Calculated properties

When Sr3NCl3 (space group Pm-3m) is calculated with GGA-PBEsol (remark: without LO-TO splitting), the highest-frequency Γ mode without LO–TO splitting is 240 cm^-1.
When Ag2MgSiSe4 (space group I-4) is calculated with MACE-MPA-0 (machine-learned potential) (remark: without LO-TO splitting), the highest-frequency Γ mode without LO–TO splitting is 364 cm^-1.
We ran SevenNet-l3i5+D3(BJ) (machine-learned potential) on matlockite-type CaHBr ((001) plane strained biaxially by -1%) (remark: without LO-TO splitting) and found that its highest-frequency Γ mode without LO–TO splitting is 1179 cm^-1.
When Al2CuCo2 (space group I4/mmm) is calculated with GGA-PBEsol (remark: without LO-TO splitting), the highest-frequency Γ mode without LO–TO splitting is 318 cm^-1.
We ran GGA-PBEsol on hexagonal-diamond Ge (-2.4% biaxial (10-10) strain at constant perpendicular cell length) (remark: doubtful: the k-mesh, or the interpolation on it, may be too coarse; without LO-TO splitting) and found that its highest-frequency Γ mode without LO–TO splitting is 308 cm^-1. Experimentally, unstrained Ge (4-layer polytype, P63/mmc) has a highest zone-centre phonon of 299 cm⁻¹ (powder, Raman).
When NbAu3Se4 (space group P-43m) is calculated with PET-OMAD-S (machine-learned potential) (remark: without LO-TO splitting), the highest-frequency Γ mode without LO–TO splitting is 267 cm^-1.
We ran MACE-MPA-0 (machine-learned potential) on GeSi7 (space group P-43m) (+1% uniaxial deformation along [111]) (remark: without LO-TO splitting) and found that its highest-frequency Γ mode without LO–TO splitting is 408 cm^-1.
We ran LDA on SnFe4Ti2C (space group P4/mmm) (remark: without LO-TO splitting) and found that its highest-frequency Γ mode without LO–TO splitting is 370 cm^-1.